Simulation summary

* rhombohedral lanthanum zirconium oxide La4Zr3O12 (R-3, No. 148): MACE-MPA-0 (machine-learned potential) volume 14 Å3/atom
* tetragonal vanadium tantalum carbide VTaC2 (P4/mmm, No. 123): DFT (PBE) volume 10 Å3/atom
* monoclinic In3Al3P3SbAs2 (Pm, No. 6): DFT (r2SCAN) volume 25 Å3/atom
* monoclinic ordered In0.5Al1.5O3 (Cm, No. 8): MACE-MPA-0 (machine-learned potential) volume 11 Å3/atom
* orthorhombic Ag4SeSO8 (F222, No. 22): DFT (PBEsol) volume 14 Å3/atom
* orthorhombic cobalt nickel silicide CoNiSi2 (Pmc21, No. 26): DFT (PBE) volume 12 Å3/atom
* rhombohedral CdSiN2 (R3m, No. 160): MACE-MPA-0 (machine-learned potential) volume 13 Å3/atom
* α-GeTe (R3m, No. 160): PET-OMAD-S (machine-learned potential) volume 26 Å3/atom; vs measured: GeTe (Fm-3m): volume = 27.16 Å³/atom (diffraction)
* Cd3TeSSe (Cm): Stillinger-Weber (force field) volume 29 Å3/atom
* cubic zirconium copper gold selenide Zr4CuAuSe8 (F-43m, No. 216): DFT (PBEsol) volume 23 Å3/atom
* ScInN2 (P2/m): DFT (PBEsol) volume 12 Å3/atom
* InSe (R3m): PBE+D3(BJ) volume 29 Å3/atom
* trigonal GeSi2 (P3m1, No. 156): DFT (r2SCAN) volume 21 Å3/atom
* monoclinic Zn2GaAlIn2O8 (C2/m, No. 12): MACE-MPA-0+D3(BJ) (machine-learned potential) volume 12 Å3/atom
* cubic HfOS (P213, No. 198): DFT (PBEsol) volume 15 Å3/atom
* vacancy-ordered double perovskite Cs2SnCl6 (Fm-3m, No. 225): DFT (LDA) volume 28 Å3/atom; vs measured: volume = 30.77 Å³/atom (diffraction)